Calculations on a (0 1 0)-oriented Zn3Hg2S4Se surface in Imm2, #44 (5.9 Å slab) with HSE06 yield a calculated minimum direct band gap of 2.026 eV.
Calculations on a (1 0 0)-oriented Al4GaP3As2 surface in Imm2, #44 (7.9 Å slab) with PBE yield a calculated minimum direct band gap of 1.373 eV.
Calculations on an ultrathin sheet of Zn2PI in R3m, #160 (3 monolayers) with r2SCAN+D3(BJ) yield a calculated minimum direct band gap of 1.380 eV.
Calculations on CoVSi in F-43m, #216 with PBEsol yield a calculated minimum direct band gap of 1.008 eV.
Calculations on an ultrathin sheet of boron arsenide in Fmm2, #42 (3 monolayers) with rVV10 (remark: doubtful) yield a calculated minimum direct band gap of 0.528 eV. Experiment gives bulk BAs (zinc blende, F-43m) a smallest direct gap of 4.12 eV (300 K, spectroscopic ellipsometry).
Calculations on tungsten trisulfide in P4/ncc, #130 with HSE06 yield a calculated minimum direct band gap of 1.349 eV.
With LDA, we obtain for a sheet of SnPtS4 in P2/m (2 layers) a calculated minimum direct band gap of 1.307 eV.
Calculations on a (0 0 1)-oriented B1 sodium hydride surface (12.0 Å slab) with r²SCAN yield a calculated minimum direct band gap of 4.557 eV.
With HSE06@PBE, we obtain for a (0 1 0)-oriented ZnMg2O3 surface in C2/m, #12 (4.5 Å slab) a calculated minimum direct band gap of 2.492 eV.
With PBE+D3, we obtain for an ultrathin sheet of indium monotelluride in P63/mmc, #194 (3 monolayers) a calculated minimum direct band gap of 0.846 eV. In the lab, InTe (P63/mmc) shows a band gap of 2.1 eV (film, 1 layer, scanning tunnelling spectroscopy).
Calculations on a (11-20)-oriented ZnCdSe2 surface in R3m, #160 (12.6 Å slab) with HSE06@PBE yield a calculated minimum direct band gap of 2.103 eV. Experimentally, bulk ZnCdSe2 (alloy, F-43m) has a band gap of 2.1 eV (experimental value quoted from Adachi's 2009 compilation).
Calculations on an ultrathin sheet of boron nitride in Fmm2, #42 (5 monolayers) with HSE06@PBE yield a calculated minimum direct band gap of 5.812 eV. Experiment gives BN (hexagonal (layered), P63/mmc) a smallest direct gap of 6.42 eV (film, 300 K, photocurrent excitation spectroscopy).
With HSE06@PBE, we obtain for a thin (010)-oriented layer of ZrSiN2F2 (approximately 7 Å thick, indexed in the ordered unit cell, with Cl on the outermost F sites) a calculated minimum direct band gap of 4.265 eV.
With HSE06, we obtain for a (11-20)-oriented SnSi3 surface in P3m1, #156 (8.1 Å thick hydrogen-passivated film) a calculated minimum direct band gap of 2.583 eV.
Calculations on the (100) surface of RbO in Immm (8.3 Å film) with TPSS yield a calculated minimum direct band gap of 1.042 eV.
With PBEsol, we obtain for a (1 0 0)-oriented Pb5S2Se2Te surface in I4mm, #107 (6.5 Å slab) a calculated minimum direct band gap of 0.673 eV.
Calculations on a (1 1 0)-oriented chalcopyrite copper indium sulfide surface (3.9 Å slab) with PBE yield a calculated minimum direct band gap of 1.378 eV. When bulk CuInS2 (chalcopyrite, I-42d) is measured, the band gap is 1.5 eV (298 K).
Calculations on a (11-20)-oriented In3As2Sb surface in P3m1, #156 (6.6 Å slab) with HSE06 yield a calculated minimum direct band gap of 1.148 eV.
With PBE0@PBE, we obtain for phenacite-type germanium nitride a calculated minimum direct band gap of 4.375 eV.
Calculations on the (11-20) surface of In5PAs2Sb2 in R3m (8.9 Å film) with PBE yield a calculated minimum direct band gap of 0.780 eV.
Calculations on a sheet of MoO3-II in P21/m (1 layer) with HSEsol yield a calculated minimum direct band gap of 3.838 eV. When MoO3 (orthorhombic alpha-MoO3, Pnma) is measured, the smallest direct gap is 3.2 eV (nanostructure, diffuse reflectance spectroscopy).
With PBE+D3(BJ), we obtain for the (0001) surface of Bi2O3 in R-3c (4.6 Å film) a calculated minimum direct band gap of 1.940 eV. Experiment gives bulk Bi2O3 (β, tetragonal, P-421c) a band gap of 2.58 eV.
Calculations on the (100) surface of InGa2P3 in I-4m2 (3.9 Å film) with LDA yield a calculated minimum direct band gap of 1.505 eV.
Calculations on GaInPSb in P3m1, #156 with HSE06 yield a calculated minimum direct band gap of 0.664 eV.
With PBE+D3(BJ), we obtain for an ultrathin sheet of In4S3Te3 in Cm, #8 (1-layer slab) (remark: doubtful: the gap is so narrow that the bands may be crossed or inverted) a calculated minimum direct band gap of 0.232 eV.
Calculations on a thin (001)-oriented layer of silica (thickness: approx. 9 Å) with PBEsol+D3(BJ) yield a calculated minimum direct band gap of 3.819 eV.
Calculations on silver iodide-IV with HSE06 yield a calculated minimum direct band gap of 2.260 eV. Experimentally, AgI (wurtzite, P63mc) has a band gap of 2.8 eV (300 K).
Calculations on the (010) surface of BaAg2SnS4 in I222 (7.1 Å film) with HSEsol yield a calculated minimum direct band gap of 2.687 eV.
Calculations on a (1 0 0)-oriented GeSiO4 surface in P21, #4 (4.3 Å slab) with HSE06@PBE yield a calculated minimum direct band gap of 6.347 eV.
With PBEsol, we obtain for ilmenite-type ZnSnO3 in R-3 a calculated minimum direct band gap of 1.221 eV. Measurements on it find an optical gap of 3.7 eV (at an unstated temperature, by optical absorption).
Calculations on laurionite-type HPbOBr with HSE06 yield a calculated minimum direct band gap of 4.178 eV.
With r²SCAN, we obtain for a (1 0 0)-oriented SiSn surface in Pmm2, #25 (6.4 Å thick hydrogen-passivated film) a calculated minimum direct band gap of 1.588 eV.